Formula & Symmetry & System & Method & Remark & Calculated band gap [eV] & lab value \\
\hline
ScGeSbTe3Se & Pm & - & PBE & doubtful: so small a gap may close between the k-points & 0.03 & - \\
Hf5NbC6 & C2/m & (010) slab, 14.7 Å thick film & PBE & - & 0.00 & - \\
B2AsSb & R3m & (11-20) slab, 7.1 Å thick film & HSE06 & - & 1.05 & - \\
wurtzite AlN & P63mc & (10-10) surface, 10.8 Å film & PBE & - & 2.63 & bulk AlN (P63mc): band gap = 6.1 eV (direct) \\
Cs2TiCl3Br3 & R3m & (11-20) slab, 7.4 Å thick film & r2SCAN+rVV10 & - & 2.16 & - \\
ordered Cd0.8Zn0.2Te & P1 & - & B3LYP & - & 1.93 & Cd0.8Zn0.2Te (alloy, F-43m): band gap = 1.57 eV (300 K, optical transmission cut-on) \\
BeZnSTe & R3m & (11-20) slab, 5.9 Å thick film & HSE06@PBE & - & 2.21 & - \\
TiNbO4 & - & (010) film, about 10 Å thick ({110} on the underlying tetragonal axes), with S for the outermost O & PW91 & - & 0.00 & - \\
Cd2PCl & P3m1 & nanosheet, 2 layers thick & PBEsol+D3 & - & 0.00 & - \\
ordered Ge0.5SiSn0.5C & Cm & (010) slab, 3.4 Å thick film & PBEsol & - & 1.30 & - \\
InGaAlAs3 & - & (11-20)-oriented slab, roughly 8 angstroms thick, using the ordered phase's crystallographic axes, outermost arsenic atoms replaced by antimony & HSE06@PBE & - & 1.57 & - \\
Zn5S4Se & Imm2 & (100) surface, 7.7 Å film & PBEsol & - & 2.35 & - \\